Formula, Space group, Case, Method, Result, experiment
monoclinic SnMnLi₂Se₄, Pc, -, r²SCAN, "piezoelectric coefficient e_33 along the direction of its maximum 0.21 C m⁻²; d_33,max 5.9 pC/N; maximum shear piezoelectric coefficient 9.0 pC/N; hydrostatic piezoelectric coefficient d_h 0.7 pC/N; highest e31,f of a substrate-clamped film 0.20 C m⁻²", -
chalcopyrite copper gallium ditelluride, -, temperature: 300, GGA-PBEsol, "lattice thermal conductivity along the most conductive direction at room temperature from the Boltzmann transport equation with PBEsol 12.90 W m-1 K-1; directionally averaged isotopically pure lattice thermal conductivity κ_lat at room temperature from the Boltzmann transport equation with the PBEsol functional 13.14 W m-1 K-1; relative contribution of four-phonon processes to the scattering of heat-carrying modes at room temperature, from the Boltzmann transport equation with the PBEsol functional 17.6 %; phonon mean free path at 50% cumulative lattice thermal conductivity at room temperature (BTE, PBEsol) 184.5 nm; a-axis lattice thermal conductivity at room temperature (BTE, PBEsol) 12.90 W m-1 K-1; κ_L along b at room temperature (BTE, PBEsol) 12.90 W m-1 K-1", "thermal conductivity 6.7 W/(m K) (300 K, less the electrons' part, lattice part)"
cubic potassium tetrathioantimonate (K₃SbS₄), I-43m, -, HSE, "HSE06 maximum zone-center phonon frequency without the non-analytical term correction 371 cm^-1; HSE06 differential Raman cross section per unit volume of the most intense peak between 150 and 450 cm⁻¹ 674.9 10⁻⁹ per cm and steradian; sum of HSE06 scattering efficiencies of all Raman peaks from 150 to 450 cm⁻¹ excluding longitudinal optical phonons 1187.5 10⁻⁹ per cm and steradian; Raman area ratio A_peak/A_total (strongest peak within 150–450 cm⁻¹ over full spectrum, HSE06) 52 %; position of the strongest Raman peak between 150 and 450 cm⁻¹ (HSE06) 358 cm^-1", "K3SbS4 (Cmc21): highest zone-centre phonon 390 cm⁻¹ (powder, Raman)"
trigonal sodium sulphite (Na₂SO₃), P-3, -, Boltzmann equation in r2SCAN+U+rVV10, "off-diagonal share of the phonon thermal conductivity at room temperature in an r2SCAN+U BTE calculation 34.94 %; r2SCAN+U BTE phonon thermal conductivity κ_ph in the direction of poorest heat conduction at room temperature 1.05 W m-1 K-1; lattice thermal conductivity anisotropy κ_max/κ_min at room temperature (r2SCAN+U, BTE) 1.40; average phonon linewidth-to-frequency ratio at room temperature from the Boltzmann transport equation with r2SCAN+U 6.59 %; average lattice thermal conductivity at room temperature (dispersion-corrected r2SCAN+U) 1.33 W m-1 K-1", -
tetragonal ZnPt₃Sr₂Si₄, P-4m2, -, "the Boltzmann equation for a metal (r2SCAN, scaled by Ziman's formula, with PBEsol's spin-orbit correction)", Ziman resistivity ρ_e-ph at T = 77 K 5.01 μΩ-cm, -
Fe3Pt4Cu, P4/mmm, -, r²SCAN, calculated energy gap 0.00 eV, -
trigonal Al₂Mg₂S₅, P-3m1, -, HSE, ΔE_f -1.38 eV/atom, -
ScCu2Al, Fm-3m, -, "r2SCAN, with independent particles", "k (film, λ = 365 nm) 2.05; film refractive index at 365 nm 3.02", -